Simulation summary

Crystal & Space group & Case & Method & V/N [Å³/atom] & experiment \\
\hline
TlPdZrLi & F-43m & - & r2SCAN+rVV10 & 17.3 & - \\
Y3NCl6 & P-1 & - & r2SCAN+rVV10 & 23.8 & - \\
alpha-Bi2Pd & - & - & r2SCAN+rVV10 & 25.1 & volume 24.95 Å³/atom (diffraction) \\
Nb8Sb & R-3 & - & DFT-PBE & 18.4 & - \\
cesium tetrachloromercurate (Cs2HgCl4) & Ama2 & - & r2SCAN+rVV10 & 35.9 & Cs2HgCl4 (Pnma): volume 35.38 Å³/atom (diffraction) \\
Sr2CrSbO6 & C2/m & - & r2SCAN+rVV10 & 12.1 & - \\
CdNa2O2 & P2_1/c & - & DFT (r2SCAN) & 15.0 & - \\
LiLaIr2H6 & Fm-3m & - & DFT (r2SCAN) & 9.8 & - \\
Ga2SrTe4 & I422 & - & DFT (r2SCAN) & 33.5 & Ga2SrTe4 (Cccm): volume 32.54 Å³/atom (diffraction) \\
orthorhombic perovskite TmLaO3 & - & - & DFT-PBE & 15.0 & - \\
TiLaSbO & P4/nmm & no spin & r2SCAN+rVV10 & 21.4 & - \\
R-phase bismuth ferrite & - & - & DFT (r2SCAN) & 12.4 & volume 12.40 Å³/atom (10 K, diffraction) \\
MnTiP & P-62m & no spin & DFT (r2SCAN) & 12.3 & - \\
iron phosphate (FePO4) & Cc & - & DFT-PBE & 17.9 & FePO4 (P3121): volume 13.94 Å³/atom (diffraction) \\
Bi4Mg3Pr & P-3m1 & - & DFT (r2SCAN) & 30.6 & - \\
nickel metavanadate (NiV2O6) & P-1 & - & r2SCAN+U & 10.9 & volume 10.88 Å³/atom (diffraction) \\